DFT results

In the lab, RuAl (Pm-3m) shows a volume of 13.39 Å³/atom (diffraction). We ran DFT (PBEsol) on B2 ruthenium monoaluminide and found that its volume per atom is 13.2 A^3/atom.

Experimentally, CdCO3 (R-3c) has a volume of 11.39 Å³/atom (diffraction). We ran PET-MAD-S 1.6 (machine-learned potential) on otavite (CdCO3) [R-3c] and found that its volume per atom is 11.5 A^3/atom.

When tetragonal AsNaZn [P4/nmm] is calculated with DFT (PBEsol), the volume per atom is 20.0 A^3/atom.

Measurements on ZrPtGe (Pnma) at ambient pressure find a volume of 16.91 Å³/atom (295 K, diffraction). When ZrPtGe [F-43m] (at 3 GPa) is calculated with SCAN, the volume per atom is 18.7 A^3/atom.

Experimentally, ScRu (Pm-3m) has a volume of 16.43 Å³/atom (diffraction). When B2 ScRu [Pm-3m] is calculated with DFT (PBEsol), the volume per atom is 15.9 A^3/atom.

Experimentally, SrSi2 (P4332) has a volume of 23.04 Å³/atom (diffraction). We ran DFT (r2SCAN) on hexagonal strontium disilicide (SrSi$_{2}$) [P6/mmm] and found that its volume per atom is 22.7 A^3/atom.

Experiment gives unstrained SiC (P63mc) a volume of 10.34 Å³/atom (diffraction). When 2H-SiC [P63mc] (-1.6% biaxial strain in the (11-20) plane) is calculated with GFN1-xTB (tight binding), the volume per atom is 11.1 A^3/atom.

We ran DFT (r2SCAN) on trigonal CdSi$_{2}$ [P$\bar{3}$m1] and found that its volume per atom is 19.9 A^3/atom.

In the lab, AuCu (P4/mmm) shows a volume of 14.39 Å³/atom (diffraction). We ran DFT (r2SCAN) on L10 AuCu and found that its volume per atom is 14.5 A^3/atom.

When cubic In$_{3}$La [Pm$\bar{3}$m] is calculated with PET-MAD-S 1.6 (machine-learned potential), the volume per atom is 26.6 A^3/atom.

When SnSiO4 [I-4] is calculated with DFT (r2SCAN), the volume per atom is 17.9 A^3/atom.

When InAlN2 [R3m] (+0.5% biaxial strain in the (0001) plane) is calculated with PET-MAD-S 1.6 (machine-learned potential), the volume per atom is 13.0 A^3/atom.